{"compound": "alpha-magnesium metal", "system": "biaxial ε∥ = +3%, (0001) plane", "method": "EAM (force field)", "lowest Γ-point phonon frequency excluding acoustic modes (imaginary reported as negative) [cm-1]": 167.2}
{"compound": "tetragonal Hf2Zr2O", "space_group": "P4/mmm", "method": "BEEF-vdW", "ΔHf [eV per atom]": -1.1}
{"compound": "monoclinic ordered HgS0.25Se0.75", "space_group": "C2/m", "method": "PBEsol", "cell volume per atom [Å³/atom]": 22}
{"compound": "orthorhombic TiNiSi", "space_group": "Pnma", "system": "uniaxial strain ∥ [100]: -2%", "method": "PBEsol", "cell volume per atom [Å³/atom]": 13, "measured": "unstrained TiNiSi (Pnma): volume = 13.19 Å³/atom (diffraction)"}